Within r2SCAN, rhombohedral LaCuZn₂ (R3m) (in the LaPtZn₂ lattice) is found to have a calculated band gap of 0.00 eV. Within PBEsol, triclinic Ca₃PbGa₄O₁₀ (P1) is found to have a longitudinal speed of sound in a polycrystal of 6.096 km/s, a transverse speed of sound in a polycrystal of 3.189 km/s and an elastic Debye temperature of 458.7 K. Within r2SCAN, tetragonal Cs₄GaI₅ (I4) is found to have a highest zone-centre vibration of the computed cell of 111.7 cm⁻¹. Within PET-OMat-S (machine-learned potential), wurtzite CdSe (P63mc) is found to have a volume of 29.9 Å³/atom. As measured, it has a volume of 28.05 Å³/atom (diffraction). Within r2SCAN, GaAlO3 (R3c) is found to have a lowest optical phonon at the zone centre (negative if imaginary) of 196.0 cm⁻¹, a mean lattice thermal conductivity at 300 K of 17.27 W/(m K), a lattice thermal conductivity across the c axis at 300 K of 16.23 W/(m K), a lattice thermal conductivity along the c axis at 300 K of 19.34 W/(m K) and a mean lattice thermal conductivity at 300 K with a single isotope of each element of 17.40 W/(m K). Within PBEsol, Li2O (Pnma) (+2.4% biaxial strain in the (001) plane) is found to have a calculated smallest direct gap of 5.414 eV. Within r2SCAN, tetragonal LiSr₂AuO₄ (P4/mmm) is found to have a volume of 13.9 Å³/atom. tetragonal AuAgIn (P4/nmm) was studied in r2SCAN, where its lattice constant a equals 3.636 Å, its lattice constant c equals 8.748 Å, its density equals 12.05 g/cm³ and its mean distance to the nearest neighbour equals 2.902 Å.